Formula  Space group  System  experiment  Method  Remark  Result
TiW2CN2  Amm2  -  -  DFT-LDA  -  cell volume per atom 10 Å3/atom
TiVSi4  Amm2  +2.4% biaxial strain in the (010) plane  -  SevenNet-l3i5 (machine-learned potential)  -  cell volume per atom 14 Å3/atom
α-LiSiNO  -  -3.6% axial strain in the [010] direction  -  PET-OMAD-S (machine-learned potential)  -  cell volume per atom 10 Å3/atom
BaCaHf2O6  Pm  -  -  DFT (PBEsol)  without LO-TO splitting  highest Γ-point phonon frequency 807 cm⁻¹
NbVN2  P-6  -  -  DFT (r2SCAN)  -  density of states N(E) averaged over approximately EF ± 0.4 eV 0.140 states/eV per atom
BN (boron nitride)  Fm-3m  -  BN (hexagonal, P63/mmc): band gap = 5.9 eV (direct)  DFT-LDA  -  theoretical VBM–CBM gap 1.6 eV
InAl2PAs2  I-4m2  pressure: 1 GPa  -  PW91  -  CBM effective mass 0.10 m_e
B-Nb2O5  C2/c  -  -  DFT (PBE)  doubtful  average nearest-neighbor distance 1.850 angstrom
KLuIrO4  I4mm  -  -  DFT (r2SCAN)  -  theoretical VBM–CBM gap 0.0 eV
Ag3Au3Sn2  Pm  -  -  MACE-MPA-0 (machine-learned potential)  -  bulk modulus K 75 GPa
Mg4SnSiO8  F-43m  -  -  rigid-ion Morse (force field)  -  isotropic aggregate VP 7.429 km s⁻¹; polycrystalline transverse sound velocity 3.749 km s⁻¹; elastic-constant Debye temperature TD 566.6 K
YRu2P2  I4/mmm  +1% axial strain in the [001] direction  -  DFT (r2SCAN)  -  cell volume per atom 16 Å3/atom
SrCaZr2O6  P4/mmm  -  -  DFT (r2SCAN)  doubtful: it includes the strain energy of another functional's geometry  formation energy from the elements -3.5 eV atom⁻¹
Mo4STe7  P3m1  biaxially strained by +2.4% in the (0001) plane, cell otherwise fixed  -  rev-vdW-DF2  doubtful  strain energy per atom 13.45 meV per atom
CdLaPd  P-62m  -  -  DFT (PBEsol)  -  density of states N(E) averaged over approximately EF ± 0.2 eV 0.670 states/eV per atom
La2TaSbO8  Cm  -1% biaxial strain in the (010) plane  -  DFT (PBEsol)  doubtful  hole effective mass mh* harmonically averaged over directions 2.495 m_e
AlPS4 (aluminium thiophosphate)  P-42c  -  AlPS4 (P222): volume = 23.99 Å³/atom (diffraction)  PET-MAD-S 1.6+D3(BJ) (machine-learned potential)  -  cell volume per atom 24 Å3/atom
TaNbN2  P-6  biaxially strained by +3% in the (0001) plane, cell otherwise fixed  -  PW91  -  density of states N(E) averaged over approximately EF ± 0.4 eV 0.140 states/eV per atom
TiPdSi2  Pmn21  -  -  DFT (PBEsol)  -  density of states N(E) averaged over approximately EF ± 0.2 eV 0.420 states/eV per atom
Pt3PdGe2Si2  Pm  -  -  DFT (r2SCAN)  -  length of lattice vector a 5.674 angstrom; b-axis length 3.629 angstrom; c 6.111 angstrom; density 11.79 g/cm3; average nearest-neighbor distance 2.445 angstrom; conventional-cell β 90.09 degrees
Ba2FeVO6  Pmm2  -1.6% axial strain in the [100] direction  -  MACE-MPA-0 (machine-learned potential)  doubtful: it relaxed to a cell whose proportions differ from the given one's by over 8%  strain energy per atom 1.578 meV per atom; tension-positive uniaxial stress -2.289 GPa
Hf4PtMg  C2/m  -  -  DFT (PBE)  -  density of states N(E) averaged over approximately EF ± 0.2 eV 0.658 states/eV per atom
MgSnO2  P4mm  -  -  vdW-DF-cx  -  theoretical VBM–CBM gap 1.5 eV
CdZn2O3  P63mc  -  -  DFT (PBEsol)  -  bulk modulus K 125 GPa
MnTe (manganese(II) telluride)  P63/mmc  ε_biax = -0.5% in the (0001) plane  -  DFT (PBEsol)  doubtful  density of states N(E) averaged over approximately EF ± 0.2 eV 0.403 states/eV per atom
BaCaF4  R-3m  -  -  SevenNet-0 (machine-learned potential)  -  bulk modulus K 62 GPa
CrTiCN  Cm  pressure: 1.5 GPa  -  CHGNet 0.3.0 (machine-learned potential)  -  cell volume per atom 9 Å3/atom
Hf6CO  P312  -  -  MACE-MPA-0 (machine-learned potential)  -  elastic constant C44 59.26 GPa; Poisson's ratio (Voigt–Reuss–Hill average) 0.311; isotropic aggregate VP 4.199 km s⁻¹; polycrystalline transverse sound velocity 2.201 km s⁻¹; elastic-constant Debye temperature TD 281.1 K
HgV2P4O14  P-1  -  volume = 12.29 Å³/atom (diffraction)  DFT (r2SCAN)  -  cell volume per atom 12 Å3/atom
YGaN2  P3m1  ε_biax = -2.4% in the (0001) plane  -  DFT (r2SCAN)  doubtful: it includes the strain energy of another functional's geometry  strain energy per atom 12.22 meV per atom
CoCuAl2  P4/mmm  -  -  DFT (PBEsol)  -  length of lattice vector a 2.838 angstrom; c 5.979 angstrom; density 6.083 g/cm3; average nearest-neighbor distance 2.477 angstrom
elemental silicon-II  -  ε_biax = +2% in the (001) plane  unstrained Si (Fd-3m): highest zone-centre phonon = 521 cm⁻¹ (at room temperature, by Raman spectroscopy)  PET-OMAD-S (machine-learned potential)  without LO-TO splitting  highest Γ-point phonon frequency 304 cm⁻¹